DFT results

CaCl4 (P-1) was studied in PBEsol, where its bulk modulus B_0 equals 15 GPa. Within PBEsol, AuSbF6 (R-3) is found to have a C11 of 4.37 GPa, a C12 of 5.49 GPa, a C13 of 6.39 GPa, a C33 of 12.62 GPa and a C44 of -2.40 GPa. zinc-blende InP (F-43m) (+2% biaxial strain in the (110) plane) was studied in PBEsol, where its cell volume per atom equals 26.1 Å3/atom. In experiments on unstrained InP (F-43m), the volume is 25.03 Å³/atom (diffraction). LaEuPo2 (P4/mmm) was studied in PBEsol+U, where its near-Fermi-level density of states (DOS, window half-width ≈ 0.2 eV) equals 0.443 states/eV per atom, its mean Fermi velocity ⟨v_F⟩ equals 6.113 10⁵ m/s, its spin polarisation of the electronic states near the Fermi level equals 5.75 % and its largest atomic spin magnetic moment equals 6.752 Bohr magnetons. YAlN2 (P2/m) was studied in PBEsol, where its average electron effective mass equals 0.31 mₑ. SrCuTeF (P4/nmm) was studied in HSE06, where its computed minimum direct band gap equals 2.570 eV. GaBiIn2S6 (Cm) was studied in rVV10, where its average electron effective mass equals 0.62 mₑ. Within PBEsol, Ir5RhSi4 (C2/m) is found to have a near-Fermi-level density of states (DOS, window half-width ≈ 0.2 eV) of 0.223 states/eV per atom. Within r2SCAN, Bi2O2Te (I4/mmm) (-0.8% biaxial strain in the (110) plane) is found to have an a of 3.982 Å, a lattice constant c of 12.69 Å, a ρ of 9.532 g/cc, an avg. NN distance r_NN of 2.551 Å, a shortest O–X distance (X in the first shell) of 2.337 Å and a d_max from O to its first coordination shell of 2.337 Å. Measurements on unstrained Bi2O2Te (tetragonal layered, I4/mmm) find a = 3.98, c = 12.7 Å. Within MACE-MPA-0 (machine-learned potential), BaZnGe (P63/mmc) (+0.8% biaxial strain in the (0001) plane) is found to have a cell volume per atom of 28.7 Å3/atom. Experiment gives unstrained BaZnGe (P63/mmc) a volume of 27.68 Å³/atom (diffraction). Within PBEsol, ScTi5 (P-62m) (on the lattice of ScZr5) (remark: without LO-TO splitting) is found to have a maximum zone-center phonon frequency (no LO-TO splitting) of 190 cm⁻¹. Cr2Mn (Cmcm) (+0.8% biaxial strain in the (010) plane) was studied in PBEsol, where its lowest zone-centre optic mode frequency (negative when imaginary) equals 124.1 cm⁻¹. Within HSE06, Ba2SrAs2 (P-3m1) (+0.75% biaxial strain in the (0001) plane) is found to have a lowest zone-centre optic mode frequency (negative when imaginary) of 71.24 cm⁻¹. Within TPSS, RbLiHgF6 (P312) (remark: doubtful: it includes the strain energy of another functional's geometry) is found to have a formation enthalpy of -1.74 eV atom⁻¹. Within HSE06, GaAl3N4 (P3m1) (at 5 GPa) is found to have a computed minimum direct band gap of 4.922 eV. Measurements on GaAl3N4 (alloy, P63mc) find a band gap of 5.2 eV (film, doped, 295 K, photoluminescence). Pd2AgZn (P4/mmm) was studied in r2SCAN, where its a equals 2.949 Å, its lattice constant c equals 6.890 Å, its ρ equals 10.70 g/cc and its avg. NN distance r_NN equals 2.649 Å. Within MACE-MPA-0 (machine-learned potential), HfFe4Pd (F-43m) is found to have a cell volume per atom of 13.7 Å3/atom. CdHgBe5S7 (R3m) was studied in PBEsol, where its ε(0) equals 10.1. CsTaOCl4 (C2) was studied in r²SCAN+D3(BJ)-ATM, where its average electron effective mass equals 1.86 mₑ. C6N4 (P21/c) (at 2 GPa) was studied in PET-OMat-S+D3(BJ) (machine-learned potential), where its lowest zone-centre optic mode frequency (negative when imaginary) equals 77.55 cm⁻¹. K2Li2HfSe4 (C2/m) was studied in PET-OMat-S (machine-learned potential), where its formation enthalpy equals -1.32 eV atom⁻¹. ZnCdSn2P3As (P1) (+1% biaxial strain in the (001) plane) was studied in r2SCAN, where its computed VBM–CBM gap equals 0.67 eV. LaAgOSe (P4/nmm) (+2% uniaxial strain along [001], other dimensions held) was studied in r²SCAN+D3(BJ)-ATM, where its total energy per atom referenced to zero strain equals 2.170 meV atom⁻¹ and its uniaxial stress (+ tensile, − compressive) equals 1.736 GPa. In2GaAlO6 (P-6m2) (+2.4% biaxial strain in the (0001) plane, other dimensions held) was studied in r2SCAN, where its avg. NN distance r_NN equals 1.988 Å, its shortest In–X distance (X in the first shell) equals 2.217 Å and its d_max from In to its first coordination shell equals 2.218 Å. Within SCAN, elpasolite Cs2LiYBr6 is found to have a cell volume per atom of 33.6 Å3/atom. Within AM05, Ta4TiW5 (P4/mmm) is found to have a computed VBM–CBM gap of 0.00 eV. Within PBEsol, CdHg2ZnTe4 (Amm2) is found to have a computed VBM–CBM gap of 0.00 eV. Within LDA, ScAgCd2 (Fm-3m) is found to have a C44 of 69.52 GPa and a VRH Poisson's ratio of 0.356. Within optB86b-vdW, Pt5Al (P-62m) is found to have a near-Fermi-level density of states (DOS, window half-width ≈ 0.2 eV) of 0.965 states/eV per atom. AgLiCu2Br4 (I222) (on the lattice of KLiCu2Br4) was studied in HSE06 (remark: without LO-TO splitting), where its maximum zone-center phonon frequency (no LO-TO splitting) equals 262 cm⁻¹. Within HSE06, Ca5Ag (P4/mmm) is found to have a computed VBM–CBM gap of 0.00 eV. LuInB2O6 (R-3) (on the lattice of LuGaB2O6) was studied in HSEsol, where its computed VBM–CBM gap equals 6.41 eV.